DFT results

tetragonal cobalt palladium copper nitride (CoPdCu2N) (P4/mmm), ε_biax = -1.5% in the (001) plane by DFT-r2SCAN -> net magnetic moment μ 0.37 μB/atom
gamma′-Fe3PdN by HSE12 -> net magnetic moment μ 1.83 μB/atom
trigonal HfCrSi2C4 (P3m1) by vdW-DF-cx -> net magnetic moment μ 0.25 μB/atom
hexagonal neodymium gold zinc silicide (Nd2AuZnSi2) (P-6m2) by WC -> net magnetic moment μ 1.23 μB/atom
orthorhombic cesium cobalt rhodium sulfide (Cs2CoRhS4) (Imm2) by DFT-HSE06 -> net magnetic moment μ 0.25 μB/atom
infinite-layer CaFeO2 (P4/mmm), at the lattice parameters of CaCuO2 by DFT-r2SCAN -> net magnetic moment μ 0.87 μB/atom
trigonal intermetallic NiIr2 (P-3m1), at the lattice parameters of RuIr2 by DFT-HSE06 -> net magnetic moment μ 0.35 μB/atom
CaMn2P2 (P-3m1), +0.75% uniaxial strain along [0001] by DFT-r2SCAN -> net magnetic moment μ 1.23 μB/atom
Ni5Sn (Cmmm) by BLYP -> net magnetic moment μ 0.10 μB/atom
InFeF6 (P-1), -1% uniaxial strain along [11-20] by DFT-r2SCAN -> net magnetic moment μ 0.00 μB/atom
tetragonal strontium chromium tantalum oxide (Sr2CrTaO6) (I4/m) by PBEsol+U (remark: not the ground state) -> net magnetic moment μ 0.30 μB/atom
tetragonal AgCo2BO4 (I-42m) by PBEsol+SOC (remark: not the ground state) -> net magnetic moment μ 0.75 μB/atom
VRuFe4 (F-43m) by DFT-r2SCAN (remark: doubtful) -> net magnetic moment μ 1.62 μB/atom
monoclinic TiMoS3Se (Cm), at the lattice parameters of TiZrS3Se by r2SCAN+rVV10 -> net magnetic moment μ 0.33 μB/atom
tetragonal intermetallic Mn2InGa (P4/mmm) by SCAN+rVV10 -> net magnetic moment μ 1.73 μB/atom
rhombohedral vanadium sesquioxide, uniaxial [0001] strain of +0.8% by DFT-HSE06 -> net magnetic moment μ 0.80 μB/atom
CrN (P-6m2), on the lattice of MoN by DFT-PBEsol -> net magnetic moment μ 0.13 μB/atom
half-Heusler MnRhSb by DFT-HSE06 -> net magnetic moment μ 1.31 μB/atom; vs measured: saturation moment per atom 1.21 μB (C1_b half-Heusler)
normal spinel copper(II) gallate by PBEsol+SOC -> net magnetic moment μ 0.14 μB/atom
monoclinic intermetallic CuCo3Pt2 (P2/m) by AM05 -> net magnetic moment μ 0.97 μB/atom
tetragonal intermetallic CrFe2Pd2 (I4/mmm), 3 GPa by PBEsol+SOC (remark: doubtful: the result may owe much to the strain of another method's geometry) -> net magnetic moment μ 0.65 μB/atom
MnPd5P (P4/mmm) by AM05 -> net magnetic moment μ 0.63 μB/atom; vs measured: saturation moment per atom 0.5714 μB (anti-CeCoIn5-type tetragonal, powder, 2 K, isothermal magnetization)
tetragonal iron nickel zinc carbide (Fe2NiZnC) (P4/mmm) by DFT-PBEsol -> net magnetic moment μ 0.54 μB/atom
orthorhombic copper germanate by DFT (LDA) (remark: not the ground state) -> net magnetic moment μ 0.00 μB/atom